First-principles data

monoclinic CrTiCN [Cm] by PET-OMat-S (machine-learned potential) -> K0 219 GPa
anatase titanium dioxide [I4_1/amd], (001) in-plane biaxial strain of +1.2% by PBE0 -> calculated Eg^dir 4.579 eV [experiment: unstrained TiO2 (anatase, I41/amd): smallest direct gap = 3.5 eV]
cubic SnZrO3 [Pm-3m] by PBE+U -> K0 157 GPa
Fe2Co3Pt3 [P4mm], -0.5% uniaxial strain along [100] by LDA -> magnetic moment 1.41 μ_B/atom
orthorhombic MgHf2Zr [Pmm2] by PBEsol -> mean atomic volume 21.5 Å³/atom
tetragonal Al2MnNi [P4/mmm] by PBE -> magnetic moment 0.53 μ_B/atom [experiment: Ni0.5Mn0.5Al (alloy, Pm-3m): saturation moment per atom = 0.385 μB (4 K, vibrating sample magnetometry)]
tetragonal NiAl7 [I4/mmm], under biaxial strain of +3.6% in the (001) plane, other dimensions fixed by PBEsol -> average nearest-neighbor distance 2.747 Å, min. Ni–1NN distance 2.705 Å, longest Ni bond length in the first coordination shell 2.872 Å
trigonal Sr3HfMn2O9 [P-3m1] by r²SCAN -> magnetic moment 0.00 μ_B/atom
trigonal VSnS4 [P3m1] by LDA+U -> calculated band gap 0.00 eV
orthorhombic Nb2CN [Pmm2], (100) in-plane biaxial strain of -1% by PBE -> lattice parameter along the a axis 2.878 Å, unit cell dimension b 2.984 Å, c-axis lattice parameter 5.151 Å, mass per unit volume 7.952 g cm⁻³, average nearest-neighbor distance 2.235 Å, min. N–1NN distance 2.241 Å
AgCu3Ni2Sn2 [Amm2], +3% biaxial strain in the (010) plane by PBE -> mean atomic volume 15.2 Å³/atom
AlP [P-6m2] by GFN1-xTB (tight binding) -> energy relative to wurtzite 331.1 meV per atom
tetragonal La2Mn2O3Se2 [I4/mmm], uniaxial [100] strain of -3% by LDA -> magnetic moment 0.00 μ_B/atom
tetragonal H2O (water) [P4_2nm], uniaxial [001] strain of +3.6% by GW (G0W0 from PBE) -> calculated Eg^dir 8.995 eV [experiment: unstrained H2O (ice, P63/mmc): optical gap = 7.4 eV (ultraviolet absorption edge)]
rhombohedral ordered Mg0.6Zn0.4O [R-3m] by LDA -> mean atomic volume 9.3 Å³/atom
monoclinic CuSn4AuBi4 [C2], (001) in-plane biaxial strain of +0.8% by SevenNet-0 (machine-learned potential) -> mean atomic volume 28.2 Å³/atom